DFT results

With SevenNet-0 (machine-learned potential), we obtain for Cd3 Mg1 O8 Si1 Sn1 (R3m, No. 160) a volume of 12.7 Å³ per atom.
With DFT (PBE), we obtain for Ag2 Bi2 Cs1 K3 (Pm, No. 6) a volume of 39.5 Å³ per atom.
With PW91, we obtain for BaSrSi12 (Amm2) a volume of 20.1 Å³ per atom.
With r²SCAN+rVV10, we obtain for rocksalt yttrium mononitride a volume of 14.6 Å³ per atom. As measured, it has a volume of 14.50 Å³/atom (diffraction).
Calculations on wurtzite aluminium nitride (P6<sub>3</sub>mc, No. 186) with DFT (PBE) yield a volume of 10.6 Å³ per atom. As measured, it has a volume of 10.43 Å³/atom (diffraction).
With PET-OMat-S+D3(BJ) (machine-learned potential), we obtain for Br6 Mg2 Pb1 (Cm, No. 8) a volume of 28.9 Å³ per atom.
With MACE-MPA-0 (machine-learned potential), we obtain for wolframite-type scandium orthoniobate (P2/c, No. 13) a volume of 12.1 Å³ per atom.
With DFT (PBEsol), we obtain for Cu1 Ir3 (Pm-3m, No. 221) a volume of 13.6 Å³ per atom.
Calculations on CdI2-type cobalt(IV) oxide with r²SCAN+D3(BJ) yield a volume of 9.6 Å³ per atom. In the lab, CoO2 (Cm) shows a volume of 10.12 Å³/atom (diffraction).
With DFT (r2SCAN), we obtain for Ge1 Pt2 Si1 Ti2 (R3m, No. 160) a volume of 17.2 Å³ per atom.
Calculations on MgAl2 (Cmmm) with PET-OMat-S (machine-learned potential) yield a volume of 18.3 Å³ per atom.
With PET-OMat-S (machine-learned potential), we obtain for chalcopyrite cadmium germanium diarsenide a volume of 26.4 Å³ per atom.